First-principles data

At the DFT (PBEsol) level, CsSb₂ (Fd3̄m) (remark: doubtful) shows a ΔE_f of -0.3 eV atom⁻¹.

At the PBE+D3(BJ) level, Al₄Te₂SeS (P3m1) (biaxially strained by +3% in the (0001) plane) shows an a of 3.972 angstrom, a c-axis length of 16.21 angstrom, a calculated density of 3.556 g/cm3, an average distance from each atom to its closest neighbor of 2.543 angstrom, a shortest Se–X distance (X in the first shell) of 2.525 angstrom and a longest Se–X distance (X = first-shell neighbor) of 2.525 angstrom.

At the PET-OMat-S (machine-learned potential) level, HfTiVN₃ (I4mm) (remark: without LO-TO splitting) shows a highest-frequency Γ mode without LO–TO splitting of 628 1/cm.

According to DFT (r2SCAN), Mn₃Co₃Pt₂ (P4mm) (uniaxial strain ε = +2.4% along [110]) (remark: not the ground state) has a total magnetic moment per atom of 2.3 μB per atom.

At the PET-OMat-S (machine-learned potential) level, Pt2Ni2GeSi3 (Pm) shows an incompressibility of 157 GPa.

According to r²SCAN+D3(BJ), ordered AlSe₀.₅S₀.₅ (P3m1) (biaxially strained by +4.5% in the (0001) plane) has a relative change in the (0001) interplanar spacing of -2.640 %.

According to PBE+D3(BJ), YNbSe₄ (P6̄m2) has an electronic DOS in a window of about ±0.2 eV centered on the Fermi energy of 1.142 states/eV per atom, a C11 of 55.47 GPa, a C12 of 68.60 GPa, a C13 of 22.36 GPa, a C33 of 41.82 GPa and a C44 of 1.96 GPa.

At the AM05 level, Mn₄InAlB₄ (Cmmm) shows a total magnetic moment per atom of 0.4 μB per atom.

According to Tersoff (force field), wurtzite Si₀.₅Ge₀.₅ (biaxially strained by +2% in the (0001) plane) (remark: without LO-TO splitting) has a highest-frequency Γ mode without LO–TO splitting of 437 1/cm. Measurements on Si0.5Ge0.5 (diamond-type random alloy, Fd-3m) find a highest zone-centre phonon of 490 cm⁻¹ (film, 300 K, Raman scattering).

According to MS2, rock-salt cadmium(II) oxide (remark: doubtful) has an electronic DOS in a window of about ±0.2 eV centered on the Fermi energy of 0.041 states/eV per atom.

At the GW (G0W0 from PBEsol) level, Li₂GeWO₆ (R3̄) shows a calculated lowest direct band-gap energy E_dir of 4.491 eV.

At the GFN1-xTB (tight binding) level, NbSi5C6 (P3m1) shows a V/N of 12 Å³/atom.

According to rev-vdW-DF2, Mo₄SSe₃Te₄ (Pm) has a ΔE_f of -0.5 eV atom⁻¹.

At the DFT (r2SCAN) level, HfMo4N5 (C2/m) shows an electronic DOS in a window of about ±0.2 eV centered on the Fermi energy of 0.339 states/eV per atom.

According to GW (G0W0 from PBE), GaY3N4 (P3m1) has a calculated lowest direct band-gap energy E_dir of 1.834 eV.

At the PET-OMat-S (machine-learned potential) level, Li₃La (Pm3̄m) shows a softest optical mode frequency at q = 0 (negative if unstable) of -47.22 1/cm.